PtBe(110) (space group Pm-3m) was studied in DFT (r2SCAN), where its surface energy σ equals 1.74 J/m2.
LiAlSiO$_4$ (space group Imma) was studied in DFT (r2SCAN), where its rigidity modulus equals 119 GPa and its E-modulus equals 293 GPa.
TaRh$_2$B (space group Pnma) was studied in DFT (r2SCAN), where its formation energy per atom equals -0.58 eV atom⁻¹.
Within DFT (r2SCAN), InHf$_2$SbO$_8$ (space group C2/c) is found to have a ρ of 8.21 g/cm3, a formation energy with respect to competing phases of 20 meV atom⁻¹ and a cohesive energy of the solid of 6.11 eV atom⁻¹.
Within DFT (r2SCAN), Li$_2$Hf$_5$(CN$_2$)$_2$N$_6$ (space group P-3m1) is found to have a ρ of 8.07 g/cm3, a formation energy with respect to competing phases of 47 meV atom⁻¹ and a cohesive energy of the solid of 6.49 eV atom⁻¹.
Within DFT (PBE), CoSn-type RhPb is found to have an atomic volume of 21.6 Å³ per atom. When it is measured, the volume is 20.61 Å³/atom (diffraction).
Within r2SCAN+rVV10, CsRb$_2$BN$_2$ (space group Cmcm) is found to have an atomic volume of 23.1 Å³ per atom.
LaTi$_6$Rh$_3$ (space group Cmcm) was studied in DFT (r2SCAN), where its ρ equals 6.83 g/cm3, its cohesive energy of the solid equals 5.40 eV atom⁻¹ and its density of states at the Fermi energy equals 0.717 per eV per atom.